2MC-Sb5O7I
functional: r²SCAN+rVV10
formation energy per atom: -1.35 eV atom⁻¹

cubic magnesium silicide
functional: PET-OMat (a learned potential that was trained on PBE), at its own relaxed structure and not DFT's
formation energy per atom: -0.15 eV atom⁻¹
observed: formation enthalpy -67 kJ/mol

L12 FePt3
functional: HSEsol
formation energy per atom: -0.43 eV atom⁻¹
observed: formation enthalpy -82.78 kJ/mol (high-temperature direct synthesis calorimetry)

zinc-blende InAs [F-43m]
functional: r²SCANh
formation energy per atom: -0.42 eV atom⁻¹
observed: formation enthalpy -0.30368 eV/atom (298 K)

C15 ScAl2 [Fd-3m]
functional: PBEsol
formation energy per atom: -0.49 eV atom⁻¹
observed: formation enthalpy -141.6 kJ/mol (reaction calorimetry)

Mg2GeSe4 [Pnma]
functional: BLYP
formation energy per atom: -0.88 eV atom⁻¹

δ-erbium sesquisulfide [P21/m]
functional: revPBE
formation energy per atom: -2.01 eV atom⁻¹

PbFCl-type lanthanum oxychloride
functional: MS2
formation energy per atom: -3.32 eV atom⁻¹
observed: formation enthalpy -1014 kJ/mol (powder, average of published experimental values)

Ir1 Sn1 Zr1 [P-62c]
functional: r²SCAN+rVV10, corrected for spin-orbit coupling
formation energy per atom: -0.84 eV atom⁻¹

Bi1 Mg2 O6 V1 [Pnma]
functional: HSE06, corrected for spin-orbit coupling
formation energy per atom: -2.29 eV atom⁻¹

lacunar spinel GaV4Se8 [F-43m]
functional: MS2
formation energy per atom: -0.83 eV atom⁻¹

Cs2 Cu1 Nb1 Se4 [Fddd]
functional: HSEsol
formation energy per atom: -1.12 eV atom⁻¹

vulcanite copper(II) telluride
functional: vdW-DF2
formation energy per atom: -0.01 eV atom⁻¹
observed: formation enthalpy -6 kcal/mol, or -0.13 eV/atom (298 K)

La10 O1 Se14 [I41/acd]
functional: r²SCAN+D4
formation energy per atom: -2.47 eV atom⁻¹

orthorhombic tungsten telluride
functional: rev-vdW-DF2
formation energy per atom: -0.07 eV atom⁻¹
observed: formation enthalpy -38 kJ/mol (single crystal, 298.15 K, fluorine combustion calorimetry)

Ba3 Cl1 In1 S4 [I4/mcm]
functional: BEEF-vdW
formation energy per atom: -1.90 eV atom⁻¹

Ca1 O3 Pt1 [Cmcm]
functional: rev-vdW-DF2
formation energy per atom: -1.77 eV atom⁻¹

Pd2HfGa [Fm-3m]
functional: PBE0
formation energy per atom: -0.87 eV atom⁻¹

SbSBr [Pnma]
functional: r2SCAN
formation energy per atom: -0.51 eV atom⁻¹

Ni5 Pr1 [P6/mmm]
functional: r²SCAN0
formation energy per atom: -0.21 eV atom⁻¹
observed: formation enthalpy -160.6 kJ/mol, or -0.2774 eV/atom (CaCu5 type)

AlB2-type zirconium diboride [P6/mmm]
functional: PBE+D3
formation energy per atom: -1.09 eV atom⁻¹
observed: formation enthalpy -78 kcal/mol (single crystal, 298.15 K)

rubidium calcium fluoride (RbCaF3) [Pm-3m]
functional: r²SCAN+D3
formation energy per atom: -3.76 eV atom⁻¹

lithium orthoborate (Li3BO3) [P21/c]
functional: LDA
formation energy per atom: -2.52 eV atom⁻¹

C14 HfAl2 [P63/mmc]
functional: OFR2
formation energy per atom: -0.48 eV atom⁻¹